First-principles data

With rSCAN, we obtain for diamond cubic elemental silicon a volume of 20.1 Å³/atom. When Si (Fd-3m) is measured, the volume is 20.02 Å³/atom (diffraction).
With GFN1-xTB (tight binding), we obtain for spinel magnesium gallium oxide (space group Fd-3m, no. 227) (-2% isotropic strain within the (001) plane) a volume of 10.9 Å³/atom.
Calculations on FeSi-type osmium monosilicide (space group P2_13, no. 198) (+2% isotropic strain within the (111) plane) with r²SCAN yield a volume of 13.9 Å³/atom. Experimentally, unstrained OsSi (P213) has a volume of 13.22 Å³/atom (diffraction).
Calculations on LiCaHSnO4 (space group P21) with MACE-MPA-0+D3(BJ) (machine-learned potential) yield a volume of 12.6 Å³/atom.
Calculations on ordered Mg0.375Zn0.625O (space group Imm2, no. 44) (-0.75% isotropic strain within the (010) plane) with GGA-PBE yield a volume of 12.8 Å³/atom.
With GGA-PBE, we obtain for ordered Hf0.5Zr0.5O2 (space group P-4m2, no. 115) a volume of 11.4 Å³/atom.
Calculations on Ge4C (space group C2/m, no. 12) with PET-OMAD-S (machine-learned potential) yield a volume of 17.8 Å³/atom.
With PET-OMat-S (machine-learned potential), we obtain for Zn3STe2 (space group P3m1, no. 156) a volume of 26.4 Å³/atom.